Simulation summary

Formula & Space group & Functional & E_form [eV per atom] & measured \\
\hline
spinel trinickel tetrasulfide & - & MS2 & -0.4 & formation enthalpy = -301.2 kJ/mol, or -0.446 eV/atom (298 K) \\
BaGa2Si2O8 & C2/c & PBE0 & -2.7 & - \\
β-strontium cyanamide & - & SCAN & -1.0 & SrCN2 (phase not stated): formation enthalpy = -72.5 kcal/mol (298 K) \\
Ti4Sm2BaO12 & Pm & BLYP & -3.3 & - \\
SmNaP2S6 & P2_1/c & DFT-PBE & -0.9 & - \\
ThCr2Si2-type Pd2BaAs2 & I4/mmm & BEEF-vdW & -0.7 & - \\
half-Heusler SnPtHf & - & DFT-HSE06 & -1.2 & - \\
IrNb3 & Pm-3n & DFT-PBEsol & -0.4 & - \\
rock-salt rubidium fluoride & - & DFT-PBE & -2.6 & formation enthalpy = -558 kJ/mol (298 K, thermochemical tables) \\
orthorhombic BeSiN2 & Pna21 & rVV10 & -1.3 & - \\
δ-titanium mononitride & - & HSEsol & -2.0 & formation enthalpy = -338.1 kJ/mol (298 K) \\
ZnB12O24H10 & P2_1/c & revPBE+D3 & -1.9 & - \\
avicennite (thallic oxide) & - & r2SCAN+D4 & -0.8 & formation enthalpy = -390 kJ/mol (298 K) \\
LiNO3 & R-3c & BEEF-vdW & -1.0 & formation enthalpy = -481.58 kJ/mol (298 K) \\
apatite calcium fluoride phosphate & - & revTPSS & -3.0 & formation enthalpy = -13744 kJ/mol for Ca10(PO4)6F2 (apatite, 298.15 K) \\
spinel MnCr2S4 & Fd-3m & MS2 & -1.0 & - \\